First-principles data

Task: estimate the DFT (PBEsol) result for NiFe (space group C2/m) ((001) biaxial strain, ε = +1.5%).
Answer: N(E) within ~0.2 eV of EF 0.860 states/eV per atom, average electron speed at the Fermi level 2.990 10⁵ m/s, spin polarization near EF -60.96 %, maximum local spin moment 2.557 Bohr magnetons and ⟨σ∥⟩ (tension positive) 4.414 GPa
As measured, unstrained Fe0.5Ni0.5 (alloy, Fm-3m) has an ordered moment of 2.6 μB (for Fe, neutron diffraction and magnetometry).

Task: estimate the DFT (PBEsol) result for HfZr2N3 (space group Cmcm) ((001) biaxial strain, ε = -3%).
Answer: cell volume per atom 11.1 Å³ per atom

Q: What does DFT (PBEsol) give for cobalt(II) selenide (CoSe) (space group P63/mmc) (2 GPa)?
A: The cell volume per atom is 13.8 Å³ per atom.
When CoSe (P63/mmc) at ambient pressure is measured, the volume is 15.12 Å³/atom (diffraction).

Q: What does WC give for Sr2MnS4 (space group I4/mmm) ((001) biaxial strain, ε = +3.6%)?
A: The computed band gap is 0.00 eV.

Q: What does DFT (PBE) give for TlGaBi2 (space group P4/mmm) (remark: doubtful)?
A: The average electron speed at the Fermi level is 6.379 10⁵ m/s.

Task: estimate the DFT (r2SCAN) result for La2AsF2Cl (space group P4mm).
Answer: electron effective mass 0.32 m0

Q: What does DFT (PBEsol) give for a 2D sheet of germanium phosphide (GeP) (biaxial in-plane strain ε = -2.4%)?
A: The average nearest-neighbour interatomic distance is 2.329 Å, the z_max − z_min of the atomic positions is 5.062 Å, the shortest bond length from P to its first coordination sphere is 2.326 Å and the longest P–neighbour distance in the first coordination sphere is 2.353 Å.

Q: What does r2SCAN+rVV10 give for tin monoxide (SnO) (space group Pmn21) (-3% (010) biaxial strain, out-of-plane dimension fixed)?
A: The electron effective mass is 0.30 m0.

Task: estimate the DFT (r2SCAN) result for Au3Ag2In2Si3 (space group Pm).
Answer: cell volume per atom 19.2 Å³ per atom

Task: estimate the DFT (r2SCAN) result for Cu2PH (space group P-6m2) (6 GPa).
Answer: N(E) within ~0.2 eV of EF 0.334 states/eV per atom and average electron speed at the Fermi level 6.842 10⁵ m/s

Q: What does DFT-LDA give for GaAl2Sb3 (space group P3m1) (remark: without LO-TO splitting)?
A: The highest optical phonon frequency at Γ is 331 cm^-1.

Task: estimate the BLYP result for La2AgZn (space group P4/mmm).
Answer: E_form -0.33 eV/atom

Q: What does HSEsol give for a sheet of MoSeTe (+1.2% biaxial strain in its plane) (remark: doubtful)?
A: The ionization potential (IP) is 6.04 eV.

Task: estimate the DFT (PBEsol) result for Cu2Ga3Al3 (space group P-4m2).
Answer: mass density 5.771 g/cm3, average nearest-neighbour interatomic distance 2.748 Å, a 3.887 Å, lattice parameter c 7.946 Å and mean Cu-site bond distance (CN = 12) 2.769 Å

Q: What does DFT (PBE) give for TaNb4N5 (space group R-3m) (at 12 GPa)?
A: The cell volume per atom is 10.4 Å³ per atom.

Q: What does DFT (PBE) give for Cr5B3 (space group I4/mcm) (-2.4% [001] uniaxial strain)?
A: The average transverse strain is 0.601 %.